| Compound | Symmetry | Case | Method | Remark | Result | measured |
|---|---|---|---|---|---|---|
| K2Sb2SSe3 | P1 | at 2 GPa | HSE06 | - | V/N 30 Å^3/atom | - |
| MnRhPtNi | Pmmm | - | SevenNet-0 (machine-learned potential) | - | E_f -0.2 eV atom⁻¹ | - |
| LiLa2RuO6 | C2/m | - | SevenNet-l3i5 (machine-learned potential) | - | bulk modulus 92 GPa | - |
| Ag5Li3 | P4/mmm | at 3 GPa | PBEsol | - | V/N 16 Å^3/atom | - |
| In2Ga2STe5 | Cm | ε_biax = +4.5% in the (100) plane, all other strains zero | r2SCAN | - | strain-induced change in total energy 23.11 meV per atom; average of the two in-plane principal stresses (tension taken as positive) 2.277 GPa | - |
| Cu2TlAlSe4 | I-42m | - | HSE06 | - | computed energy band gap 0.4 eV | - |
| Co9InSn2 | P-3m1 | - | MACE-MPA-0 (machine-learned potential) | - | V/N 13 Å^3/atom | - |
| Pb8SSe7 | P-6m2 | - | r2SCAN | - | E_f -0.6 eV atom⁻¹ | - |
| TaSn2PtTe8 | P3m1 | - | r²SCAN+rVV10 | - | DOS within ~0.4 eV of EF 0.435 states/eV per atom | - |
| Ba2Sc2O5 | P4/mmm | at 6 GPa | HSE06 | - | length of lattice vector a 4.089 Å; lattice constant c 8.040 Å; density 5.490 g/cm3; mean nearest-neighbour (NN) spacing 2.189 Å; shortest O nearest-neighbour distance 1.945 Å; maximum distance from O to its first-shell neighbors 2.069 Å | - |
| Sn8GePb7 | P-4 | - | MS1 | - | DOS within ~0.4 eV of EF 0.197 states/eV per atom | - |
| PtNi7 | Cmmm | ε_biax = +2.4% in the (001) plane, all other strains zero | PET-OMat-S (machine-learned potential) | - | strain-induced change in total energy 17.25 meV per atom; average of the two in-plane principal stresses (tension taken as positive) 9.408 GPa | - |
| Bi4STe5 | Cm | - | LDA | doubtful: it includes the strain energy of another functional's geometry | E_f -0.2 eV atom⁻¹ | - |
| Ni2SbPO8 | Imm2 | - | SevenNet-0 (machine-learned potential) | without LO-TO splitting | highest-frequency Γ mode without LO–TO splitting 812 cm-1 | - |
| C6FCl2N3O6 | C2 | at 1.5 GPa | r²SCAN+D3(BJ)-ATM | doubtful | harmonic average of the effective mass of holes over crystal directions 3.946 m₀ | - |
| C10H10Br4N2Pt | C2/m | lattice parameters set to C10H10Cl4N2Pt values | rVV10 | - | computed energy band gap 0.7 eV | - |
| PbBi2O6 | P-31m | - | PBEsol | - | V/N 16 Å^3/atom | - |
| sulfur(VI) oxide (SO3) | P2_1/c | - | rev-vdW-DF2 | - | V/N 13 Å^3/atom | volume = 13.78 Å³/atom (diffraction) |
| LaIr2SnSi | I4mm | - | HSE06 | - | E_f -1.0 eV atom⁻¹ | - |
| ScU3Cu8Si8 | I4mm | - | HSE12s | - | net magnetic moment μ 0.3 Bohr magnetons per atom | - |
| C3H3IO2 | Cmce | - | r²SCAN+D3(BJ) | - | V/N 13 Å^3/atom | volume = 13.97 Å³/atom (213 K, diffraction) |
| HfZrRh4 | F-43m | - | PBEsol | - | DOS within ~0.2 eV of EF 1.011 states/eV per atom | - |
| La4NiPdN4 | Cmmm | - | SCAN | doubtful: it includes the strain energy of another functional's geometry | E_f -1.4 eV atom⁻¹ | - |
| magnesium dicarbide (MgC2) | P4_2/mnm | -1.5% (100) biaxial strain | HSE06 | doubtful | harmonic average of the effective mass of holes over crystal directions 1.311 m₀ | - |
| NiS2O7 | P-1 | - | PET-OMat-S (machine-learned potential) | - | VRH shear modulus G 20.73 GPa; Young's modulus (Voigt–Reuss–Hill average) 53.54 GPa; polycrystalline Poisson's ratio ν (Hill average) 0.292; polycrystalline longitudinal sound velocity 4.984 km s⁻¹; polycrystalline transverse sound velocity 2.703 km s⁻¹; Debye temperature (elastic) 374.8 K | - |
| Hf2NiSi3 | Fmmm | - | MACE-MPA-0 (machine-learned potential) | - | bulk modulus 147 GPa | - |
| PbVNO2 | P4/mmm | lattice parameters set to PbTaNO2 values | r2SCAN | - | net magnetic moment μ 0.0 Bohr magnetons per atom | - |
| Co3Cu3Al2 | Amm2 | - | PBEsol | - | DOS within ~0.2 eV of EF 0.919 states/eV per atom; near-EF spin polarization -50.00 %; largest local magnetic moment (spin contribution) 0.885 μ_B | - |
| Zn4MnSe4Te | I-4 | lattice parameters set to Cd4MnSe4Te values | TM | - | net magnetic moment μ 0.5 Bohr magnetons per atom | - |
| InGaSb2 | P-4m2 | - | PET-OMat-S (machine-learned potential) | - | E_f 0.0 eV atom⁻¹ | - |
| NiTeMoO6 | P2_12_12 | - | rVV10 | not the ground state; doubtful | harmonic average of the effective mass of holes over crystal directions 2.668 m₀ | - |
| Hg3SeTe2 | C2 | - | HSE06 | - | computed Eg (direct) 0.948 eV | - |